Computed values

Within G0W0 from r2SCAN (with r2SCAN's spin-orbit coupling added), Sr2Sb2O2Se3 (C2/m) is found to have a computed lowest direct G₀W₀ quasiparticle gap including SOC of 1.52 eV and a smallest vertical gap minus band gap by single-shot GW including spin-orbit effects of 0.09 eV. Within rev-vdW-DF2, AuSeBr (P2_1/c) is found to have an average volume per atom of 28.2 Å^3/atom. In experiments on AuSeBr (Pnma), the volume is 25.44 Å³/atom (diffraction). Within optB86b-vdW, CaMg4Sb2Te2 (P-3m1) is found to have a crystal density of 4.26 g/cm3. Within r2SCAN, of the electrons alone, at long wavelengths, ScTaS4 (P2/m) is found to have a birefringence of 1.254 and an index of refraction of 3.296. In2SbP (R3m) was studied in rev-vdW-DF2, where its crystal density equals 5.17 g/cm3, its decomposition energy (negative if stable) equals 57 meV atom⁻¹ and its density of states at the Fermi energy equals 0.06 per eV per atom. Within PBEsol, BaHgO2 (P2_12_12) (remark: without LO-TO splitting) is found to have a top zone-centre optical mode of 580 cm^-1. Within PBEsol, CaPd2Ga2 (I4/mmm) is found to have a net spin moment of 0.00 Bohr magnetons per atom. TaMoS4 (Pm) was studied in r2SCAN+rVV10, where its formation energy from the elements equals -1.09 eV per atom.